YTaO4 (space group P4/nbm)
functional: SevenNet-l3i5 (machine-learned potential)
average volume per atom: 12.5 Å3/atom
experiment: YTaO4 (P2/c): volume 12.25 Å³/atom (diffraction)

BaSrMgTeO₆ (space group F4̄3m)
functional: PBE+D3(BJ)
average volume per atom: 13.4 Å3/atom

Nb4CN3 (space group P-3m1), +1.5% uniaxial strain along [0001]
functional: SevenNet-0 (machine-learned potential)
average volume per atom: 11.4 Å3/atom

Mn₅FeSn₂ (space group Amm2), -2% uniaxial strain parallel to [010]
functional: PET-OMat-S (machine-learned potential)
average volume per atom: 13.0 Å3/atom

HfZrVTe₆ (space group P3m1), +3% uniaxial strain parallel to [11̄00]
functional: PBE+D3(BJ)
average volume per atom: 27.0 Å3/atom

GaAl2N3 (space group P-3m1), +1.2% biaxial strain in the (10-10) plane
functional: DFT (PBEsol)
average volume per atom: 8.8 Å3/atom

hcp Tl, (0001)-plane biaxial strain: +1%
functional: PET-OMAD-S (machine-learned potential)
average volume per atom: 28.8 Å3/atom
experiment: unstrained Tl (P63/mmc): volume 28.57 Å³/atom (297 K, diffraction)

CoNiSi4 (space group P4/mmm), -3% biaxial strain in the (001) plane
functional: CHGNet 0.3.0 (machine-learned potential)
average volume per atom: 12.8 Å3/atom

Pb3GeSn2 (space group Imm2)
functional: MS2
average volume per atom: 35.6 Å3/atom

BaSrTi₂O₆ (space group R3m), (0001)-plane biaxial strain: -2%
functional: DFT (PBE)
average volume per atom: 12.5 Å3/atom

InAlAs₂ (space group F4̄3m)
functional: DFT (PBEsol)
average volume per atom: 25.4 Å3/atom

KAg₂PS₄ (space group I4̄2m), 2 GPa
functional: PBEsol+D3
average volume per atom: 20.3 Å3/atom
experiment: KAg2PS4 (I-42m) at ambient pressure: volume 22.56 Å³/atom (diffraction)